| Formula | Space group | lab value | Method | Incompressibility [GPa] |
|---|---|---|---|---|
| Tl2ThTe3 | Fddd | - | r²SCAN+rVV10 | 31 |
| KNi2Al2Ge2SbO12 | P-1 | - | r²SCAN+U | 63 |
| NaGe3P3 | Pnma | - | r²SCAN+rVV10 | 39 |
| Ta3Hg2C2 | R-3m | - | r²SCAN | 167 |
| In3Sn2Te6 | R-3m | - | r²SCAN+rVV10 | 34 |
| Li6MnO4 | P42/nmc | - | r²SCAN+U | 90 |
| MgGaAlO4 | Imma | - | r²SCAN | 204 |
| Sc3Cu2ZnN | Fd-3m | - | r²SCAN | 121 |
| KNb2AsS2 | P-6m2 | - | r²SCAN+rVV10 | 99 |
| Fe2AlB2 | Cmmm | bulk modulus = 162.4 GPa (298 K, mechanical resonance) | r²SCAN | 231 |
| ordered Sn0.5Ge0.5Te | Pmc21 | - | r²SCAN+rVV10 | 25 |
| CdIn3GeN5 | P2221 | - | r²SCAN | 148 |